Calculated properties

PBEsol predicts that a gallium-on-boron substitution (site 5 of 5) in magnesium heptaboride in Imma (1 in 56) (remark: doubtful: it relaxed to a cell whose proportions differ from the given one's by over 8%) has a theoretical largest energy gap near the Fermi level of 1.195 eV and a theoretical HOMO-LUMO gap of 1.195 eV. Experimentally, undoped MgB7 (Imma) has a band gap of 1.9 eV (single crystal, UV-vis spectroscopy).

HSE06 gives a neutral lanthanum-on-aluminum antisite (4-fold site) in intermetallic LaPd2Al2 in P4/nmm (30-atom cell) a DOS near EF (about ±0.4 eV) of 0.558 states/eV per atom.

MS2 predicts that a neutral missing mercury atom in potassium sodium mercury bromide (KNaHg2Br6) in R-3 (40-atom cell) has a total spin magnetic moment of the cell of 2 μB and a largest atomic spin magnetic moment of 0.132 μB.

vdW-DF2 gives intermetallic RuPtNi3Al3 in Amm2 a theoretical bandgap of 0.00 eV.

TM gives a neutral missing niobium atom (site 3 of 3) in ordered Ta0.25Nb0.75N in Amm2 (24-atom cell, from the pure elements) (remark: doubtful: it includes the strain energy of another functional's geometry) a formation enthalpy of 3.89 eV.

SCAN+rVV10 predicts that Ga3NAsSb in Imm2 (remark: doubtful: it includes the strain energy of another functional's geometry) has a formation energy from the elements of -0.01 eV per atom.

r2SCAN+SOC predicts that titanium tantalum niobium carbide (TiTa2NbC4) in P4/mmm (remark: doubtful) has a DOS near EF (about ±0.2 eV) of 0.331 states/eV per atom.

PBEsol gives a film with its surfaces parallel to the (010) planes of indium germanide (In5Ge) (about 8 Å thick) a theoretical bandgap of 0.00 eV.

PBEsol predicts that a (10-10)-oriented intermetallic MgSc3In2 surface in P-3m1 (4.3 Å film) has a DOS near EF (about ±0.2 eV) of 1.189 states/eV per atom.

PBEsol predicts that the (11-20) surface of TiZnGa in P-6m2 (8.4 Å film) has a DOS near EF (about ±0.2 eV) of 0.712 states/eV per atom.

r2SCAN predicts that a neutral missing indium atom in intermetallic TiCu9In2 in C2/m (36-atom cell) has a DOS near EF (about ±0.4 eV) of 0.501 states/eV per atom.

PBEsol predicts that N substituting for O (site 2 of 9) in US2O9 in P-1 (5.56% N) has a theoretical largest energy gap near the Fermi level of 1.353 eV and a theoretical HOMO-LUMO gap of 0.833 eV.

PBEsol predicts that Cs2NaNbOF5 in I4mm has a DOS near EF (about ±0.4 eV) of 0.293 states/eV per atom.

vdW-DF predicts that a neutral N interstitial in Hf2Pd in Fd-3m (24-atom cell) has a DOS near EF (about ±0.4 eV) of 1.016 states/eV per atom.

LDA predicts that a mercury-on-silver substitution in Tl2AgAsSe4 in P1 (1 in 4) has a theoretical largest energy gap near the Fermi level of 0.610 eV and a theoretical HOMO-LUMO gap of 0.000 eV.

PBEsol predicts that a (100)-oriented intermetallic CeAu4Zn2 surface in I4/mmm (10.4 Å film) has a work function of 4.59 eV.

HSE06 gives a gold-on-copper substitution in copper iron cobalt germanide (CuFeCoGe2) in P2/c (1 in 6) a DOS near EF (about ±0.4 eV) of 0.291 states/eV per atom.

EAM (force field) predicts that intermetallic FeCo2Pd2Pt in Cm has an atomic volume of 13.1 Å³ per atom.

PBEsol predicts that beta1-trinickel silicide has a unit cell dimension a of 3.461 angstrom. In experiments on it, a = 3.5 Å (L1_2).

HSE06 predicts that a neutral missing titanium atom in barium titanium indium oxide (Ba3Ti2InO9) in P-3m1 (30-atom cell, from the pure elements) (remark: doubtful: it includes the strain energy of another functional's geometry) has a formation enthalpy of 14.96 eV.

PET-OMAD-S (machine-learned potential) predicts that a mercury-on-gallium substitution (next to 1 Ga and 3 Ir) in intermetallic Sc3IrGa3 in C2/m (1 in 18) (remark: doubtful: it relaxed to a cell whose proportions differ from the given one's by over 8%) has a substitutional energy of 0.96 eV.

r2SCAN predicts that Si substituting for O in magnetite (Fe3O4) in Fd-3m (6.25% Si) (remark: doubtful: the run may have ended in a false, metastable or unconverged electronic or spin state) has a DOS near EF (about ±0.4 eV) of 0.512 states/eV per atom, a spin polarization ratio near the Fermi energy of -73.71 %, a total spin magnetic moment of the cell of 52 μB and a largest atomic spin magnetic moment of 3.934 μB.

r2SCAN+D3(BJ) gives a niobium-on-selenium substitution in β-gallium selenide in P63/mmc (1 in 16) a substitutional energy of 4.90 eV.

HSE06 predicts that the (001) facet of platinum bismuth sulfide (PtBiS) in P213 (12.6 Å film) (remark: doubtful: it includes the strain energy of another functional's geometry) has an E_surf of 0.32 J/m².

TM predicts that the (001) surface of NiCu2Sn4 in C2/m (10.3 Å film) has a DOS near EF (about ±0.2 eV) of 0.402 states/eV per atom.

r2SCAN gives a (001)-oriented intermetallic CrAl2 surface in I41/amd (17.3 Å film) a work function of 4.57 eV.

PBEsol predicts that a titanium-on-manganese substitution in Y166 in P6/mmm (1 in 18) (remark: doubtful) has a substitutional energy of -0.65 eV.

r2SCAN predicts that Na substituting for K in KBrF4 in I4/mcm (1 in 4) (remark: doubtful) has a mean distance between the dopant and its 8 nearest neighbours of 2.553 angstrom.

LDA gives the (110) facet of palladium aluminum silicide (PdAl4Si) in I41/amd (10.5 Å film) (remark: doubtful) a DOS near EF (about ±0.2 eV) of 0.368 states/eV per atom.

r2SCAN predicts that neutral xenon in an interstitial position in magnesium hafnate in R-3 (70-atom cell) has a maximum change in position of a host atom of 1.193 angstrom.

r2SCAN+D3(BJ)-ATM predicts that intermetallic Pd4AuSn in C2/m has a DOS near EF (about ±0.2 eV) of 0.376 states/eV per atom.

r2SCAN+SOC gives the (100) facet of tungsten silicide (W3Si4) in I4/mmm (6.3 Å film) a work function of 4.58 eV.